{"compound": "Al2Ag2Ba", "space_group": "P4/nmm", "system": "neutral interstitial O atom (O_i), 30 atoms per supercell, pure elements as reference", "method": "MACE-MPA-0 (machine-learned potential)", "formation energy [eV]": -4.03}
{"compound": "Rh4BaSi4", "space_group": "I4/m", "method": "r2SCAN", "density of states within about 0.4 eV of the Fermi level [states/eV per atom]": 0.324}
{"compound": "AlGa2Sr(001) slab", "space_group": "Pnma", "system": "11.4 Å thick", "method": "PET-OMat-S (machine-learned potential)", "surface energy [J/m²]": 0.59}
{"compound": "InZn2La(001) slab", "space_group": "Pmma", "system": "23.0 Å thick", "method": "HSE06", "work function [eV]": 3.54}
{"compound": "Cd2RbCsP2(11-20) slab", "space_group": "P-3m1", "system": "4.4 Å thick", "method": "HISS", "electron affinity [eV]": 0.91}
{"compound": "copper cadmium germanium sulfide", "space_group": "I-42m", "method": "PET-OMat-S+D3(BJ) (machine-learned potential)", "elastic constant C44 [GPa]": 36.38, "Poisson's ratio (Hill average)": 0.352, "longitudinal speed of sound in a polycrystal [km/s]": 4.912, "transverse speed of sound in a polycrystal [km/s]": 2.348, "elastic Debye temperature [K]": 292.2}
{"compound": "Cu3Au2Pt2", "space_group": "P-1", "system": "neutral Pt antisite on the Au site (PtAu), supercell of 28 atoms", "method": "r2SCAN", "density of states within about 0.4 eV of the Fermi level [states/eV per atom]": 0.442}
{"compound": "Co2Mn(010) slab", "space_group": "Cmcm", "system": "19.0 Å thick", "method": "PBEsol", "mean distance to the nearest neighbour [Å]": 2.387, "distance between the film's outermost nuclei [Å]": 17.60, "shortest distance between two atoms [Å]": 2.377}
{"compound": "pyrite-type ruthenium dioxide", "system": "Se atom occupying a Ru lattice site (SeRu), with 12.5% selenium", "method": "r2SCAN", "lattice constant a [Å]": 4.883, "mean distance from the doped site to its 6 nearest neighbours [Å]": 2.081, "change in volume per atom [%]": 2.808}
{"compound": "Y7TaIr6Au2", "space_group": "I4/mmm", "system": "middle pair", "method": "SevenNet-l3i5 (machine-learned potential)", "interaction energy of the pair (negative for attraction) [eV]": 0.055}
{"compound": "BaCuBSe3", "space_group": "C2/m", "system": "(100) surface, 5.1 Å film", "method": "r2SCAN", "electron affinity [eV]": 2.83}
{"compound": "MgCa5S6", "space_group": "C2/m", "method": "PBEsol", "remark": "without LO-TO splitting", "highest zone-center phonon [cm⁻¹]": 287}
{"compound": "TaW3SSe7", "space_group": "Pm", "system": "neutral Se vacancy (site 1 of 7), 24-atom cell", "method": "rev-vdW-DF2", "density of states within about 0.4 eV of the Fermi level [states/eV per atom]": 0.339}
{"compound": "ordered Ta2W0.5Mo2.5(110) slab", "space_group": "P4/mmm", "system": "6.8 Å thick", "method": "r2SCAN+SOC", "remark": "doubtful: it includes the strain energy of another functional's geometry", "surface energy [J/m²]": 3.12}
{"compound": "potassium dichloroiodate", "space_group": "R-3m", "system": "Te atom occupying an I lattice site (TeI), on 1 of 7 sublattice sites", "method": "r2SCAN", "lattice constant a [Å]": 4.951, "lattice constant c [Å]": 23.49, "mean distance from the doped site to its 2 nearest neighbours [Å]": 2.600, "change in volume per atom [%]": -0.623}
{"compound": "ordered InTe0.5Se0.5(11-20) slab", "space_group": "R-3m", "system": "6.4 Å thick", "method": "GAM", "calculated band gap [eV]": 0.00}
{"compound": "Al2Ag5(10-11) slab", "space_group": "R-3m", "system": "10.0 Å thick", "method": "PBEsol", "remark": "doubtful: the cells may differ in a second way, such as a distortion that only some of them made, so their differences needn't come from the stated change", "surface energy [J/m²]": 1.08}
{"compound": "Co4Pt5Ni", "space_group": "P4/mmm", "system": "Mn substituting for Co (site 2 of 2), 25% Mn", "method": "LDA", "density of states within about 0.4 eV of the Fermi level [states/eV per atom]": 1.365, "spin polarisation near the Fermi level [%]": -33.00, "net spin moment of the cell [μB]": 11.51, "largest spin moment on one atom [μB]": 3.339}
{"compound": "ZnAg2SiO4", "space_group": "Pc", "method": "r2SCAN", "lattice constant a [Å]": 5.474, "lattice constant b [Å]": 5.447, "lattice constant c [Å]": 8.783, "lab value": "a = 5.42 Å (powder X-ray diffraction, on the paper's own axes)"}
{"compound": "ordered CoIn0.2Al0.8(101) slab", "space_group": "P4/mmm", "system": "5.6 Å thick", "method": "PBEsol", "density of states within about 0.2 eV of the Fermi level [states/eV per atom]": 0.926, "spin polarisation near the Fermi level [%]": -42.41, "largest spin moment on one atom [μB]": 1.458}
{"compound": "Sn3Ge4SeTe6", "space_group": "R3m", "system": "P atom occupying a Se lattice site (PSe), on 1 of 4 sublattice sites", "method": "HSE06", "calculated widest gap near the Fermi level [eV]": 0.276, "calculated gap between filled and empty levels [eV]": 0.000}
{"compound": "PtIrGe2(010) slab", "space_group": "P21/m", "system": "3.7 Å thick", "method": "HISS", "calculated band gap [eV]": 0.00}
{"compound": "L12 FePd3", "space_group": "Pm-3m", "method": "HSE03", "density of states within about 0.2 eV of the Fermi level [states/eV per atom]": 0.368, "spin polarisation near the Fermi level [%]": -44.74, "largest spin moment on one atom [μB]": 3.828, "lab value": "ordered moment = 2.73 μB (Cu3Au type, for Fe, 300 K, neutron diffraction and magnetization)"}
{"compound": "Al3FeZr3Si2", "space_group": "P-62m", "method": "r2SCAN", "density of states within about 0.4 eV of the Fermi level [states/eV per atom]": 0.591}
{"compound": "tin arsenide", "space_group": "R3m", "system": "2D sheet, 1 monolayer", "method": "HSEsol+SOC", "calculated smallest direct gap [eV]": 1.787}
{"compound": "LaRuGe3", "space_group": "I4mm", "system": "(100) surface, 8.8 Å film", "method": "HSE06", "density of states within about 0.2 eV of the Fermi level [states/eV per atom]": 0.373}
{"compound": "RhNbP", "space_group": "Pnma", "method": "r2SCAN", "bulk modulus [GPa]": 246}
{"compound": "Sr4Au2N", "space_group": "I4/mmm", "system": "neutral Sr vacancy (10-fold site), 35-atom cell, from the pure elements", "method": "r2SCAN", "formation energy [eV]": 1.87}
{"compound": "Ga4IrCa", "space_group": "Pmma", "method": "PBEsol", "bulk modulus [GPa]": 89}
{"compound": "Pb5SnSeS5", "space_group": "Pm", "method": "HSE06", "mean distance from S to its 6 nearest neighbours [Å]": 2.988, "mean distance from Se to its 6 nearest neighbours [Å]": 3.038}
{"compound": "InZn7Ba2", "space_group": "C222", "method": "SG4", "density of states within about 0.4 eV of the Fermi level [states/eV per atom]": 0.618}
{"compound": "HgCdZn2Te2Se2", "space_group": "C2", "method": "HSE06", "calculated band gap [eV]": 1.30}